Calculated properties

## Hf3 Nb1 O8 (space group No. 221), (001) biaxial strain, ε = +3%
DFT-r2SCAN results
V/N: 11.1 Å^3/atom

## chalcopyrite MgSiAs2
DFT-r2SCAN results
V/N: 23.4 Å^3/atom

## ordered Hf0.5Zr0.5N (space group No. 123), -2% uniaxial deformation along [100]
SevenNet-0 (machine-learned potential) results
V/N: 11.9 Å^3/atom

## Ni1 Pd1 Pt2 Si4 (space group No. 6), 20 GPa
MACE-MPA-0 (machine-learned potential) results
V/N: 13.2 Å^3/atom

## Ga1 P2 Tl1 (space group No. 160)
PBE+D4 results
V/N: 23.8 Å^3/atom

## B6 Gd1 (space group No. 221), 2.5 GPa
DFT-PBEsol results
V/N: 9.6 Å^3/atom
experiment: B6 Gd1 (Pm-3m) at ambient pressure: volume 9.93 Å³/atom (diffraction)

## Ge2 O8 Si1 Sn1 (space group No. 47)
DFT-PBEsol results
V/N: 9.8 Å^3/atom

## Au2 Fe1 Ni1 (space group No. 123)
DFT-PBEsol results
remark: not the ground state
V/N: 14.1 Å^3/atom

## Ta2NbN3 (space group P-6), +1% biaxial strain in the (10-10) plane
DFT-PBEsol results
V/N: 11.4 Å^3/atom

## Au1 Cu1 Sn2 (space group No. 51)
DFT-PBEsol results
V/N: 20.5 Å^3/atom

## Cu1 Li1 S1 (space group No. 194)
DFT-r2SCAN results
V/N: 14.8 Å^3/atom

## Pb1 Sc2 Zn1 (space group No. 123), +4.5% uniaxial deformation along [100]
DFT-PBEsol results
V/N: 20.6 Å^3/atom

## NaCl-type NaBr, 3 GPa
RPBE results
V/N: 25.9 Å^3/atom
experiment: NaBr (Fm-3m) at ambient pressure: volume 26.64 Å³/atom (diffraction)

## Cu1 Mn1 O2 (space group No. 2), (100) biaxial strain, ε = +2.4%
DFT-PBEsol results
V/N: 11.4 Å^3/atom
experiment: unstrained Cu1 Mn1 O2 (C2/m): volume 11.38 Å³/atom (diffraction)

## B-V2O5 (space group C2/c)
DFT-PBEsol results
V/N: 10.1 Å^3/atom
experiment: V2O5 (Pmmn): volume 12.91 Å³/atom (diffraction)

## O2 Zr1 (space group No. 29), (100) biaxial strain, ε = -1%
rigid-ion Morse (force field) results
V/N: 11.3 Å^3/atom
experiment: unstrained O2 Zr1 (Pca21): volume 11.28 Å³/atom (diffraction)

## α-Si3N4, (0001) biaxial strain, ε = +1%
PET-MAD-S 1.6 (machine-learned potential) results
V/N: 10.6 Å^3/atom
experiment: unstrained Si3N4 (P31c): volume 10.49 Å³/atom (diffraction)

## ordered Si0.25Ge0.75 (space group No. 156), (0001) biaxial strain, ε = -0.75%
MACE-MPA-0 (machine-learned potential) results
V/N: 22.4 Å^3/atom

## trigonal PtBi2 (space group No. 157), (0001) biaxial strain, ε = +1.2%
DFT-PBE results
V/N: 27.4 Å^3/atom
experiment: unstrained PtBi2 (Pa-3): volume 25.08 Å³/atom (diffraction)

## Fe2 Pd1 Ru1 (space group No. 123), 2 GPa
DFT-PBEsol results
remark: doubtful
V/N: 12.8 Å^3/atom

## PbCaTi2O6 (space group P4/mmm), at 3 GPa
DFT-PBE results
V/N: 11.9 Å^3/atom

## O4 Ti1 V1 (space group No. 65)
PET-OMat-S (machine-learned potential) results
V/N: 10.5 Å^3/atom

## B2 Br8 Mg1 (space group No. 164), 4 GPa
PET-OMat-S+D3(BJ) (machine-learned potential) results
V/N: 22.9 Å^3/atom

## Ge1 S2 Sn4 Te3 (space group No. 107), 1.5 GPa
DFT-PBEsol results
V/N: 26.6 Å^3/atom